Within PET-MAD-S 1.6 (machine-learned potential), SrTaF7 (P21/m) is found to have a ΔHf of -3.85 eV per atom.
Within MACE-MPA-0 (machine-learned potential), rhombohedral Ti₂Nb₂Ge₃ (R-3m, rhombohedral) (remark: doubtful: it relaxed to a cell whose proportions differ from the given one's by over 8%) is found to have a K0 of 114 GPa.
Within r²SCAN+rVV10, triclinic C₁₆H₂₂Br₆F₂N₂Sn (P-1, triclinic) is found to have a ΔHf of -0.37 eV per atom.
V2Cr2C3 (C2/m) (+1.5% biaxial strain in the (001) plane) was studied in r2SCAN, where its lattice parameter a equals 9.780 Å, its unit-cell parameter b equals 2.940 Å, its unit-cell parameter c equals 5.001 Å, its density equals 5.773 g/cc, its mean NN distance equals 1.971 Å and its smallest first-neighbour distance of carbon equals 1.952 Å.
tetragonal Li₂BaSiO₄ (I-42m, tetragonal) (on the lattice of Li2BaGeO4) was studied in r2SCAN, where its mh* (harmonic average over directions) equals 1.383 m0.
monoclinic Li₂MnZrSe₄ (P2/m, monoclinic) (no spin) was studied in PBEsol, where its density of states within about 0.4 eV of the Fermi energy equals 0.729 states/eV per atom and its E − EFM (FM-initialized reference) equals 961.9 meV per Mn atom.
TiMo (P4/nmm) was studied in TM, where its density of states within about 0.2 eV of the Fermi energy equals 1.399 states/eV per atom and its Fermi-surface average of vF equals 3.129 10⁵ m/s.
Within r2SCAN, cubic ReSTe (F-43m, cubic) (-3% uniaxial strain along [110]) is found to have an average volume per atom of 21.4 Å³ per atom. When unstrained ReSTe (F-43m) is measured, the volume is 21.19 Å³/atom (diffraction).